First-principles data

[r2SCAN meta-GGA] Ti2TaMn3 (space group P4/mmm, tetragonal), (101) surface, 11.3-Å-thick slab (remark: doubtful): workfunction = 3.78 eV
[HSE06 hybrid DFT] Au5Ag3In6Sn2 (space group Pmm2, orthorhombic), point defect Vac_In^{0} (site 2 of 4), pure-element reservoirs, 32-atom supercell (remark: doubtful: it includes the strain energy of another functional's geometry): defect formation enthalpy ΔHf = 0.94 eV
[r2SCAN meta-GGA] Sr2MgPd3Ge4 (space group C222, orthorhombic), point defect La_Sr, 1 of 6 replaced: cell length a = 6.186 angstrom, lattice constant b = 6.196 angstrom, c lattice constant = 10.63 angstrom, mean distance between the dopant and its 16 nearest neighbours = 3.383 angstrom, atomic volume change ΔΩ/Ω0 = -0.373 %
[GGA-PBEsol] SrCaSi (space group P31m, trigonal), point defect Ca_Sr^{0}, 27 atoms per supercell: calculated E_gap (HOMO-LUMO) = 0.000 eV
[HSEsol] tellurium trioxide, point defect N_O in a sheet, 1 of 24 replaced: electron affinity χ = 6.65 eV
[HSE06 hybrid DFT] potassium hexachlorotechnetate, (111)-oriented film, slab thickness of about 11 Å: workfunction = 5.88 eV
[HSE06 hybrid DFT] YbNiAl (space group P-62m, hexagonal), (10-10) surface, 5.7-Å-thick slab (remark: doubtful: it includes the strain energy of another functional's geometry): surface formation energy = 1.04 J m-2
[BEEF-vdW] BaCu2In (space group R-3m, rhombohedral), point defect O_i^{0}, 32 atoms per supercell: density of states within about 0.4 eV of the Fermi energy = 0.500 states/eV per atom
[MS0] ilmenite-type ZnSnO3 (space group R-3), Y substituting for Sn, 1 in 8: calculated widest DOS gap near the Fermi level EF = 1.898 eV, calculated E_gap (HOMO-LUMO) = 0.000 eV [observed: undoped ZnSnO3 (R-3): band gap 3.7 eV (powder, optical absorption)]
[DFT-LDA] Cu4Si (space group I4/m, tetragonal), (110) surface, 7.9-Å-thick slab: density of states within about 0.2 eV of the Fermi energy = 0.310 states/eV per atom
[HSE06 hybrid DFT] Ti5Au2Al (space group I4/mmm): density of states within about 0.2 eV of the Fermi energy = 0.556 states/eV per atom
[HSE06 hybrid DFT] NbGaF6 (space group Fm-3m), (001) surface, 13.4 Å film: calculated minimum direct band gap = 3.800 eV
[rMS-RPBEl] Pt5NiCu6 (space group Immm, orthorhombic), (001) surface, 11.4-Å-thick slab: magnetic moment = 0.09 μB per atom
[r2SCAN meta-GGA] Pd2NiSn4 (space group R-3m, rhombohedral): density of states within about 0.2 eV of the Fermi energy = 0.351 states/eV per atom
[HISS] Y3NiIn5, (10-10) film, about 13 Å thick (on the ordered crystal's own axes), with Ga for the outermost In: workfunction = 3.66 eV
[r2SCAN meta-GGA] EuBi2O4Br (space group P4/mmm, tetragonal), point defect Vac_Bi^{0}, 32 atoms per supercell: density of states within about 0.4 eV of the Fermi energy = 0.423 states/eV per atom, near-EF spin polarization = 74.86 %, net spin magnetization integrated over the cell = 21.01 Bohr magnetons, maximum site-projected spin moment = 5.798 Bohr magnetons